Within PET-OMat-S+D3(BJ) (machine-learned potential), RbLi5Bi2 (P3m1) is found to have a frequency of the lowest Γ-point optical mode (negative values denote imaginary frequencies) of 27.89 cm^-1. Within optB86b-vdW, Hf₃SSe₂Te₃ (P3m1) ((0001) plane strained biaxially by -4.5%) is found to have an average DOS within approximately ±0.2 eV of the Fermi level of 0.277 states/eV per atom. YTi₂N₃ (I4/mmm) (1.5 GPa) was studied in hybrid DFT (HSE06), where its calculated E_gap equals 0.00 eV. Within PET-OMat-S (machine-learned potential), Zr₄AgZn₃ (P4/mmm) is found to have a compression modulus of 103 GPa. rhombohedral BN (1 GPa) was studied in r²SCAN+rVV10, where its volume per atom equals 8.5 Å3/atom. In the lab, BN (F-43m) at ambient pressure shows a volume of 5.91 Å³/atom (diffraction). HfSn₃S₃Se₅ (P3m1) was studied in HSE06+D3(BJ), where its volume per atom equals 23.4 Å3/atom. WO₃ (P-42₁m) ((100) plane strained biaxially by -1.5%) was studied in TM, where its volume per atom equals 13.8 Å3/atom. When unstrained WO3 (P21/c) is measured, the volume is 13.22 Å³/atom (diffraction). NbTiGe (I4/mmm) was studied in hybrid DFT (HSE06), where its compression modulus equals 172 GPa. Within DFT (r2SCAN), lonsdaleite Ge (-1% uniaxial strain parallel to [1-100]) is found to have a volume per atom of 22.7 Å3/atom. In the lab, unstrained Ge (Fd-3m) shows a volume of 22.63 Å³/atom (298 K, diffraction). CaCdO₂ (Pnma) was studied in r²SCAN+D4 (remark: without LO-TO splitting), where its highest phonon wavenumber at q = 0 (without LO–TO splitting) equals 604 cm^-1. Within HISS+SOC, Cd3Hg2S4Te (Imm2) is found to have a calculated E_gap of 0.92 eV. MgCd₂HgSe₄ (I-42m) ((001) plane strained biaxially by -1.2%) was studied in PET-MAD-S 1.6 (machine-learned potential) (remark: without LO-TO splitting), where its highest phonon wavenumber at q = 0 (without LO–TO splitting) equals 288 cm^-1. Within DFT-PBEsol, HfZr₂SiO₈ (I-42m) (10 GPa) (remark: without LO-TO splitting) is found to have a highest phonon wavenumber at q = 0 (without LO–TO splitting) of 862 cm^-1. Sc₄AlGa₃ (Cm) was studied in DFT (r2SCAN), where its enthalpy of formation equals -0.62 eV atom⁻¹. Within DFT-PBEsol, BeCu₂SiTe₄ (I-4) is found to have a calculated E_gap of 0.51 eV. Within hybrid DFT (HSE06), AgTl2AlF6 (Fm-3m) is found to have an enthalpy of formation of -2.49 eV atom⁻¹. K₂AgNbO₄ (I-4) was studied in DFT-PBEsol, where its volume per atom equals 18.9 Å3/atom. Rh₂ZnAl (Fm-3m) was studied in DFT-PBEsol, where its ρ(300 K) equals 3.3 μΩ·cm. MgScPtAu (F-43m) was studied in optPBE-vdW, where its volume per atom equals 18.0 Å3/atom. Within DFT-PBEsol, SnSi₂Ge₃ (Cm) is found to have a frequency of the lowest Γ-point optical mode (negative values denote imaginary frequencies) of 60.35 cm^-1. Within HSE12, Nb₄C₃N (P4/mmm) is found to have an average DOS within approximately ±0.2 eV of the Fermi level of 0.306 states/eV per atom. GeZr₂C₃ (P3m1) was studied in DFT (r2SCAN) (remark: without LO-TO splitting), where its highest phonon wavenumber at q = 0 (without LO–TO splitting) equals 715 cm^-1. Within PET-OMat-S (machine-learned potential), BaMgIn₂Ge (Imm2) is found to have a compression modulus of 35 GPa. Within DFT (LDA), Ba₂CN₂Br₂ (C2/m) ((001) plane strained biaxially by -1.5%) is found to have a mean high-frequency relative permittivity of 3.451 and a directionally averaged long-wavelength refractive index of 1.858.